Calculated properties

| Formula | Symmetry | System | Functional | Remark | Calculated VBM–CBM gap [eV] | observed |
|---|---|---|---|---|---|---|
| SnGa2Ti2Ge | P4mm | +0.5% uniaxial strain along [110] | GGA-PBEsol | - | 0.00 | - |
| AlGaInAs3 | P3m1 | -0.75% uniaxial strain along [11-20] | revPBE | doubtful: so small a gap may close between the k-points | 0.07 | - |
| B2NP | P3m1 | +1% uniaxial strain along [0001] | GW (G0W0 from PBE) | - | 1.08 | - |
| M'-type gadolinium tantalate | - | - | HSE | doubtful: the step to a band edge, which was taken from another method's bands, may not hold here | 5.60 | - |
| La2GeBr2 | - | sheet, +1.6% biaxial strain in its plane | HSE06@PBE | - | 0.90 | - |
| ordered In0.5Ga0.5Se | Pm | - | PBE+D3(BJ) | - | 0.43 | - |
| cubic strontium titanate | Pm-3m | -3% biaxial strain in the (001) plane | HSE | - | 3.20 | unstrained SrTiO3 (perovskite, Pm-3m): band gap 3.25 eV (indirect) |
| BiNaSeTe | P3m1 | - | HSE06@PBE | - | 1.11 | - |
| SrTi2SnO6 | P4/mmm | at 4.5 GPa | HSE | - | 2.52 | - |
| TiMg2SiO6 | R3 | at 3 GPa | GW (G0W0 from PBE) | - | 5.78 | - |
| AlIn2PSb2 | Cm | +1.6% biaxial strain in the (001) plane | optB88-vdW | - | 0.00 | - |
| LiYSi | P-62m | -3.6% biaxial strain in the (0001) plane | GGA-PBEsol | - | 0.00 | - |
| ScHO2 | R-3m | - | PBE0 | - | 6.53 | - |
| ZrLi2CaS4 | Pc | - | HSE | - | 2.63 | - |
| Zr2Hf2Se5Te3 | Pm | +1.2% biaxial strain in the (100) plane | PBE+D3(BJ) | - | 0.00 | - |
| W2NiLi2O8 | P-1 | -1% biaxial strain in the (010) plane | GGA-PBEsol | - | 0.71 | - |
| Hg5In3O4 | C2/m | at 5 GPa | GGA-PBE | - | 0.00 | - |
| Föppl-structure lithium peroxide | - | - | GW (G0W0 from PBE) | doubtful: the pseudopotential, basis or grid may have caused an error | 5.31 | optical gap 3.0 eV (powder, 295 K, UV/Vis diffuse reflectance) |
| GaAlSb2 | R3m | - | HSE | - | 1.04 | - |
| cubic sodium sulfide | - | +1.6% biaxial strain in the (001) plane | HSE06@PBE | - | 3.28 | - |
| Sr2ZrSnO6 | I4/m | - | HSE06@PBE | - | 6.13 | - |
| NbTl3S2Se2 | Fmm2 | -3.6% biaxial strain in the (001) plane, other dimensions held | HSE06@PBE | - | 1.83 | - |
| InGa2AlO6 | R3 | +1% uniaxial strain along [1-100], other dimensions held | r²SCAN | - | 3.27 | - |
| AlCu2Ag | F-43m | at 6 GPa | GGA-PBE | - | 0.00 | - |